First-principles data

At the DFT-PBEsol level, TiTa₂NiSi₄ [No. 25] shows a bulk modulus of 164 GPa.
At the MACE-MPA-0 (machine-learned potential) level, Ni₂SiO₄ [No. 227] ((001) biaxial strain, ε = +2%) shows a volume of 10 Å^3/atom. As measured, unstrained Ni2SiO4 (Fd-3m) has a volume of 9.30 Å³/atom (293 K, diffraction).
According to DFT-r2SCAN, NpN [No. 194] (remark: doubtful) has a bulk modulus of 134 GPa.
At the DFT-HSE06 level, Cu₃BiTe₄ [No. 215] shows a calculated band gap Eg of 0.0 eV.